BEEF-vdW gives ordered Cd₀.₄Hg₀.₆Se (space group R3m) a mean atomic volume of 31.4 Å³/atom.
r2SCAN gives Ta₃VIr₂ (space group Fmm2) (in the Ta₃VCo₂ lattice) a calculated energy gap of 0.00 eV.
BEEF-vdW predicts that MoSi2-type Ti2Pd (space group I4/mmm) (+1.5% shear strain between [100] and [001]) has an average DOS within approximately ±0.2 eV of the Fermi level of 0.695 states/eV per atom, an avg. Fermi velocity vF of 3.835 10⁵ m/s, a total energy per atom referenced to zero strain of 0.923 meV per atom and a shear stress of 1.250 GPa.
PET-MAD-S 1.6 (machine-learned potential) predicts that ordered Hg₀.₈Cd₀.₂S₀.₆Se₀.₄ (space group R3m) (remark: without LO-TO splitting) has a highest phonon wavenumber at q = 0 (without LO–TO splitting) of 226 cm-1.
r²SCAN+D3(BJ) gives copper(II) fluoride (CuF₂) (space group Cmce) (remark: not the ground state) a largest single-site spin moment (m_max) of 0.790 μB. As measured, CuF2 (monoclinic distorted rutile, P21/c) has an ordered moment of 0.75 μB (for Cu, neutron powder diffraction).
PBEsol gives δ-Gd₆UO₁₂ (remark: doubtful) a harmonic average of the effective mass of holes over crystal directions of 2.179 m_0.
N12 gives Ni₃GeS₄ (space group Pmm2) a mean atomic volume of 16.4 Å³/atom.
r2SCAN gives CaNbVO6 (space group P-1) (P-1 order with 33% unlike pairs) a calculated energy gap of 3.25 eV.
SG4 predicts that Ba2Mg2PBiO (space group Cm) has a calculated energy gap of 0.71 eV.
GFN1-xTB (tight binding) gives PbGe₂Si₅ (space group Pmm2) a K0 of 68 GPa.
PBEsol predicts that CaPtO3 (space group P63/mmc) has a calculated energy gap of 1.46 eV.
HSE06 gives Au2MnF6 (space group C2/m) a net magnetization of 0.33 μB/atom.
HSE06 gives TiMnO4 (space group P21/c) (+1% biaxial strain in the (001) plane) a calculated minimum direct band gap of 2.092 eV and a largest single-site spin moment (m_max) of 2.903 μB.
TM gives MnAu₅Al (space group P4/mmm) an average DOS within approximately ±0.4 eV of the Fermi level of 0.363 states/eV per atom and a largest single-site spin moment (m_max) of 4.142 μB.
HSE06+BSE gives SrBi₂TiO₆ (space group R3) (at p = 3 GPa) an exciton binding energy (lowest direct state) of 0.487 eV, a lowest dipole-allowed exciton energy of 3.660 eV and a refractive index at 589 nm including excitonic effects of 2.644.
rev-vdW-DF2 predicts that Sn₂TiS₆ (space group P3̄1m) (remark: without LO-TO splitting) has a highest phonon wavenumber at q = 0 (without LO–TO splitting) of 324 cm-1.
OFR2 gives Hf2V3Rh (space group R-3m) (+0.5% biaxial strain in the (0001) plane) an average DOS within approximately ±0.2 eV of the Fermi level of 0.597 states/eV per atom.
r2SCAN predicts that TaV₂Nb₂Si₁₀ (space group I4/mmm) has a mean atomic volume of 13.8 Å³/atom.
PBEsol predicts that NbTa2Fe3 (space group P4/mmm) has an average DOS within approximately ±0.2 eV of the Fermi level of 0.812 states/eV per atom, a spin polarisation in the vicinity of the Fermi level of 62.57 %, a largest single-site spin moment (m_max) of 1.124 μB, a MCA energy (positive for easy-axis anisotropy) of 0.000 meV per atom, a magnetocrystalline anisotropy energy density (positive for an easy axis) of -0.003 MJ/m³ and a μ_orb of the most magnetic element of 0.033 μB.
r²SCAN+D3(BJ) gives CH₄P₂O (space group P4̄2₁m) (at p = 3 GPa) a calculated minimum direct band gap of 2.182 eV.
PET-OMat-S (machine-learned potential) gives Cu₅Al₂ (space group I4/mmm) (at p = 2.5 GPa) a mean atomic volume of 12.3 Å³/atom.
r²SCAN+D3(BJ) predicts that C6BrCl2N3O6 (space group C2) (at 1.5 GPa) has a mean atomic volume of 15.1 Å³/atom.
r²SCANh gives SnPtS₄ (space group P4̄m2) (+3% uniaxial deformation along [001], cell otherwise fixed) a calculated energy gap of 2.23 eV.
r2SCAN predicts that ordered ZnS₀.₆₂₅Se₀.₂₅Te₀.₁₂₅ (space group P3m1) ((0001)-plane biaxial strain: +1.5%, cell clamped out of plane) has a median optical excitation energy of 6.071 eV, a total energy per atom referenced to zero strain of 4.487 meV per atom and a direction-averaged in-plane stress σip (positive for tension) of 2.314 GPa.
sX-LDA predicts that Ca₃GeSe₄ (space group P4/mmm) has a calculated energy gap of 1.26 eV.
r2SCAN gives ordered AgAlSTe₀.₅Se₀.₅ (space group P1) (P1 ordered phase, 58% dissimilar pairs) a mean atomic volume of 24.2 Å³/atom.
PET-OMat-S (machine-learned potential) gives Au₄Bi₃Sb (space group I4/mmm) a K0 of 74 GPa.
PBEsol predicts that MoAgCl6 (space group R-3) has a lowest zone-center optical phonon frequency (negative if imaginary) of 58.59 cm-1.
r2SCAN predicts that Zr2WAl (space group P4/mmm) has a Debye temperature (elastic) of 331.0 K.
MS-PBEl gives Ga4TiO8 (space group C2/m) (at 6 GPa) a calculated energy gap of 3.10 eV.
PBEsol gives Sr₂Mo₃O₈ (space group C2/m) an average DOS within approximately ±0.4 eV of the Fermi level of 0.179 states/eV per atom.
PBEsol predicts that HgMg4S2Te3 (space group R3m) has a mean atomic volume of 29.0 Å³/atom.